compound & symmetry & system & theory & remark & computed smallest direct gap [eV] & experiment \\
\hline
1T-tin diselenide & - & +1% biaxial strain in the (0001) plane & DFT (LDA) & doubtful: the gap is so narrow that the bands may be crossed or inverted & 0.384 & unstrained SnSe2 (CdI2 type, P-3m1): smallest direct gap 1.62 eV (single crystal, 300 K, forbidden direct transitions, optical absorption edge) \\
ordered CdS$_{0.5}$Se$_{0.5}$ & P3m1 & - & HSE06+D3(BJ) & - & 1.736 & - \\
MgZnO2 & P3m1 & -1% biaxial strain in the (10-10) plane & GLLB-SC & - & 3.859 & MgZnO2 (alloy, P63mc): band gap 4.5 eV (film) \\
ordered GaAs$_{0.75}$P$_{0.25}$ & Cm & -3% biaxial strain in the (001) plane & DFT-PBEsol & - & 0.643 & GaAs0.75P0.25 (alloy, F-43m): band gap 1.72 eV (film, photoluminescence) \\
In4SeS3 & Pm & +3.6% shear strain between [001] and [010] & DFT-PBEsol & - & 1.329 & - \\
BaCaF2Cl2 & R-3m & - & HSE06@PBE & - & 5.363 & - \\
cubic SrTiO3 & Pm-3m & - & HSE03 & - & 3.482 & smallest direct gap 3.75 eV (cubic perovskite) \\
BaSrZr2O6 & Amm2 & +4.5% biaxial strain in the (001) plane & HSE06@PBE & - & 4.861 & - \\
zinc-blende ZnS & F$\bar{4}$3m & - & PBE+D3(BJ) & - & 2.179 & band gap 3.6 eV (sphalerite, at Γ) \\
Mg3ZnO4 & Pm-3m & -1.2% uniaxial strain along [111] & GW (G0W0@PBE) & - & 5.509 & - \\
Mo4SSe7 & Pm & +2.4% uniaxial strain along [100] & HSE06@PBE & - & 1.518 & - \\
ordered In$_{0.5}$Ga$_{0.5}$P$_{0.5}$As$_{0.5}$ & Pm & +2.4% biaxial strain in the (100) plane & HSE06@PBE & - & 0.966 & - \\
PtAsF & P3m1 & at 2 GPa & DFT (LDA) & - & 1.403 & - \\
BeCdSi$_{2}$P$_{4}$ & I$\bar{4}$ & at 12 GPa & HSE06@PBE & - & 1.878 & - \\
ordered BiSbS$_{1.5}$Se$_{1.5}$ & R3m & - & r2SCAN+D3(BJ) & - & 0.682 & - \\
rock-salt lithium chloride & Fm$\bar{3}$m & +2% biaxial strain in the (001) plane & PBE+D3(BJ) & - & 6.466 & unstrained LiCl (Fm-3m): band gap 9.4 eV \\
BiSbSeTe$_{2}$ & - & isolated sheet & HSE06@PBE & - & 1.238 & - \\
SnSSe & P3m1 & - & PBE0@PBE & - & 2.204 & - \\
copper aluminum oxide & P6$_{3}$/mmc & on the lattice of CuGaO2 & GLLB-SC & - & 3.890 & - \\
Cd3SSeTe & Imm2 & - & DFT-r2SCAN & - & 0.868 & - \\
yttrium oxide & P6/mmm & - & DFT-HSE06 & - & 3.725 & Y2O3 (cubic, Ia-3): band gap 5.6 eV \\
Sc3AlN4 & Cmmm & -0.8% biaxial strain in the (001) plane & DFT-PBEsol & doubtful: the gap is so narrow that the bands may be crossed or inverted & 0.077 & - \\
zinc-blende strontium oxide & - & - & PBE+D3 & - & 3.373 & SrO (NaCl type, Fm-3m): smallest direct gap 5.79 eV (single crystal, 2 K, direct gap at X point) \\
2H-copper scandium oxide & - & - & PBE0 & - & 4.514 & CuScO2 (3-layer polytype, R-3m): optical gap 3.88 eV (powder, UV-vis absorption spectra) \\